DFT results

| formula | symmetry | case | theory | remark | result | measured |
|---|---|---|---|---|---|---|
| CaHSeI | #12 | - | r2SCAN+rVV10 | - | bulk modulus B0 18 GPa | - |
| LaICl2 | #11 | - | r2SCAN+rVV10 | - | formation energy from the elements -2.51 eV atom⁻¹ | - |
| BaCo4Si2P10 | C2/m | - | r2SCAN | - | average volume per atom 14.4 Å3/atom | - |
| CuLiAs | #216 | - | PBEsol with the coupling to phonons | - | Sommerfeld coefficient 4.43 mJ/(mol K²) | - |
| ZnTi2N MAX phase | - | - | phonons alone in PBEsol, at 300 K | - | electron mean free path at 300 K 5.2 nm | - |
| Cd2SiO4 (cadmium orthosilicate) | #70 | - | DD-RSH-CAM with spin-orbit coupling | - | calculated minimum direct energy gap less the fundamental gap with the dielectric-dependent range-separated hybrid DD-RSH-CAM 0.10 eV | - |
| calcite-type ScBO3 | R-3c | temperature: 300 | Boltzmann equation in PET-MAD, on a structure that the potential relaxed and DFT didn't | - | isotropic average of the lattice thermal conductivity κl at 300 K from MLP-based BTE calculations 16.27 W m-1 K-1; κL along the highest-κL direction (BTE, MLIP, 300 K) 16.80 W m-1 K-1; smallest eigenvalue of κ_lat (ML potential, phonon BTE, T = 300 K) 16.01 W m-1 K-1; MLIP-based Boltzmann-transport lattice thermal conductivity anisotropy (highest/lowest direction) at 300 K 1.05; average isotopically pure lattice thermal conductivity at 300 K (BTE, machine-learning potential) 16.43 W m-1 K-1; phonon ⟨Γ/ω⟩ at 300 K (MLIP, BTE) 1.2 % | thermal conductivity = 23 W/(m K) (along c, 300 K, absolute steady-state longitudinal heat flow) |
| Sn3AsBr3 | R3m | - | a fit to the RPA's screening (on r2SCAN's bands) | - | screening parameter 1.11 Å⁻¹ | - |
| MoWTl4O8 | #1 | - | r2SCAN+rVV10 | - | crystallographic density Dx 7.77 g/cc; decomposition energy ΔEd (compound minus competing phases) 0 meV per atom; cohesive energy 5.05 eV atom⁻¹ | - |
| IrI3 (iridium(III) iodide) | #12 | - | r2SCAN+rVV10 | - | lowest optical phonon frequency ω_opt(Γ) 60 1/cm; highest Γ-point phonon frequency including LO–TO splitting 184 1/cm | - |
| MgBa2TeO6 | #225 | - | HSE06 | - | calculated electronic band gap 4.11 eV | - |
| NaLi2H3 | Immm | - | r2SCANh | - | net magnetization 0.00 μ_B/atom | - |
| CuYAsI | #164 | - | HSE06 | - | calculated electronic band gap 1.60 eV | - |
| Mg2LaSi2 | #123 | - | PBEsol | - | line resistivity at 8 nm linewidth and 300 K (square cross-section) 40.6 μΩ cm | - |
| 3R-molybdenum disulfide | #160 | - | HSE06 with spin-orbit coupling where it matters, averaged at 300 K | - | ⟨mh*⟩ (HSE06) 0.61 m_0 | MoS2 (2H, P63/mmc): hole mass = 0.8 m_e (in the basal plane, 20 K, ARPES) |
| Pt2TiSc | #225 | - | r2SCAN, for the best-conducting or the mean polarisation | above a zero of ε1 at 2.43 eV that is too damped to count | lowest plasmon energy for the most conductive or the average polarisation 12.18 eV | - |
| Sc4N3H | #166 | - | r2SCAN | - | average volume per atom 11.5 Å3/atom | - |
| VSi2 (vanadium disilicide) | #139 | - | r2SCAN | - | crystallographic density Dx 4.72 g/cc; decomposition energy ΔEd (compound minus competing phases) 74 meV per atom; cohesive energy 5.06 eV atom⁻¹; N(EF) 0.38 per eV per atom | VSi2 (CrSi2 type, P6222): density = 4.71 g/cm³ (X-ray) |
| V2O5 (vanadium pentoxide) | #12 | - | r2SCAN+rVV10 | - | highest hole effective mass in any crystal direction 14.11 m_0; energy separation to the next band at the valence band maximum 0.39 eV; smallest vertical gap to the next band up among states near the conduction band edge 0.01 eV; closest approach in energy of the top valence band to the next lower band around the VBM 0.09 eV; mean conduction-band effective mass parallel to the layers 3.16 m_0 | - |
| AuYBaTe3 | #63 | gap: HSE06, wavelength: 589, thickness: 500 | r2SCAN with independent particles and HSE06's gap, where absorption reaches 1 per μm | by direct transitions alone, 0.67 eV above the indirect gap | photon energy at α = 1 × 10⁴ cm⁻¹ 1.90 eV | - |
| Rb4Ba5W7O28 | P-4 | - | r2SCAN | - | ε(0) 7.9 | - |
| PdCa2 | #62 | - | r2SCAN | - | formation energy from the elements -0.51 eV atom⁻¹ | - |
| PaPtP | P63/mmc | - | PBE | - | crystallographic density Dx 13.16 g/cc; decomposition energy ΔEd (compound minus competing phases) 36 meV per atom; cohesive energy 6.43 eV atom⁻¹; N(EF) 0.86 per eV per atom | - |
| BiSbTeS2 | Pnma | - | r2SCAN, of the electrons alone, at long wavelengths | - | optical birefringence 0.914; refraction index 3.562 | - |